RbNdP4O12 (P21/c): calculated and measured properties

### Volume
| source | value | notes |
|---|---|---|
| DFT (r2SCAN) | 14.05 Å³/atom | calculated |
| measured | 13.86 Å³/atom | diffraction |